The (010) surface of Rb2GeBr4 (P21/m) was studied in r2SCAN, where its surface energy equals 0.10 J/m2.
Within r2SCAN, B2 C1 S1 (I-42d) is found to have a density of 3.09 g/cm³, an energy above competing phases of 78 meV/atom and a cohesive energy of 5.94 eV/atom.
Within r2SCAN+rVV10, Cs2Sb3As3Te (P-1) is found to have a volume of 39.2 Å³/atom.
Within r2SCAN, Hf1 Si1 Zn1 (001) (Pnma) is found to have a work function of 4.37 eV.
Al1 F6 H1 Sr2 (Pnma) was studied in G0W0@r2SCAN, where its theoretical band gap by G0W0 equals 8.49 eV.
Within r2SCAN+rVV10, Cd4 Hg1 S5 (R3m) is found to have a formation energy of -0.67 eV/atom.
Mn3 Na2 O7 (P-1) was studied in r2SCAN+U (remark: the magnetic order is undecided), where its largest atomic moment equals 2.60 μB, its magnetisation equals 0.76 T and its lead of parallel spins over the best other order equals 0.0 meV per magnetic atom.
Within PBEsol, K1 N8 Ti6 (P21/m) is found to have a shear modulus of 49 GPa and a Young's modulus of 131 GPa.
Within r2SCAN, Al35 N36 V1 (P3m1) is found to have a shear modulus of 128 GPa and a Young's modulus of 320 GPa.
Ba1 O4 Sr1 (C2/m) was studied in DD-r2SCANH with spin-orbit coupling, where its excess of the least direct gap over the band gap by DD-r2SCANH equals 0.00 eV.
apatite-type pentastrontium chloride tris(phosphate) was studied in r2SCAN+U ΔSCF, scaled to measurement, where its estimated energy of Eu²⁺'s lowest 4f-5d absorption equals 2.95 eV.
In experiments on Ni2TiAl (phase not stated), the Young's modulus is 262.3 GPa (reaction phase in brazed joint, nanoindentation). L21-Ni2TiAl was studied in r2SCAN, where its shear modulus equals 71 GPa and its Young's modulus equals 189 GPa.
Within r2SCAN, Mn5Al8 (I4/m) is found to have a volume of 14.0 Å³/atom.
Within G0W0@r2SCAN, In5O5(OH)Cl4 (Cmc21) is found to have a theoretical band gap by G0W0 of 3.99 eV.
Al3 Ca1 Lu1 O7 (P-1) was studied in HSE06, where its volume equals 14.3 Å³/atom.
Experiment gives SiSe2 (phase not stated) a band gap of 2.4 eV. silicon(IV) selenide (I-42d) was studied in r2SCAN+rVV10, where its theoretical band gap equals 2.74 eV.
Within r2SCAN, Al7 Ce6 Pd16 (I4mm) is found to have a volume of 18.1 Å³/atom.
double perovskite Ba2MgWO6 (Fm-3m) was studied in r2SCAN, where its shear modulus equals 82 GPa and its Young's modulus equals 205 GPa.
Within r2SCAN, SrHf18C4N17 (C2/m) is found to have a formation energy of -1.73 eV/atom.
Within r2SCAN, Sr2CoO4 (I4/mmm) is found to have a shear modulus of 68 GPa and a Young's modulus of 174 GPa.
Within r2SCAN, Al2 Ga1 P3 (Cc) is found to have a bulk modulus of 89 GPa.
As measured, FeAs (Pnma) has an ordered moment of 0.5 μB (MnP type, for Fe, double helix magnetic order). MnP-type iron monoarsenide (Pnma) was studied in r2SCAN, where its largest atomic moment equals 2.02 μB, its magnetisation equals 0.00 T, its size of the spin polarisation at Fermi level equals 0.00 % and its lead of parallel spins over the best other order equals -148 meV per magnetic atom.
RbZr4O2N3 (P-3m1) was studied in r2SCAN, where its shear modulus equals 107 GPa and its Young's modulus equals 266 GPa.
Within an optimally tuned hybrid with spin-orbit coupling, PbBe4TiO7 (P63mc) is found to have a theoretical band gap of 4.63 eV.
Au14 C16 P1 S1 Zr32 (P21/m) was studied in r2SCAN, where its formation energy equals -0.83 eV/atom.
Within r2SCAN+rVV10, the (100) surface of SiTeS (I212121) is found to have a surface energy of 0.47 J/m2.
Within HSE06, Cu2 Ni1 Sn1 (Pmn21) is found to have a density of 9.28 g/cm³ and an energy above competing phases of 43 meV/atom.
Bi2 Co3 Mn3 (P-6m2) was studied in r2SCAN, where its net magnetic moment equals 0.00 μB/atom.
Within r2SCAN+rVV10, F2 N2 Y3 (R-3m) is found to have a net magnetic moment of 0.00 μB/atom.
calcium nitride fluoride (I41/amd) was studied in r2SCAN, where its formation energy equals -2.27 eV/atom.
geversite (platinum diantimonide) was studied in r2SCAN+rVV10, where its shear modulus equals 71 GPa and its Young's modulus equals 180 GPa.
Experiment gives Ga2S3 (Cc) a volume of 21.34 Å³/atom (294 K, diffraction). Ga2S3 (P-4m2) was studied in HSEsol, where its volume equals 29.3 Å³/atom.